Simulation summary

Ag2GeS3 (space group Cmc21) by rVV10 -> lattice constant a 11.921 Å, lattice constant b 7.095 Å, lattice constant c 6.581 Å [experiment: a = 11.791, b = 7.079, c = 6.344 Å (diffraction, on the paper's own axes)]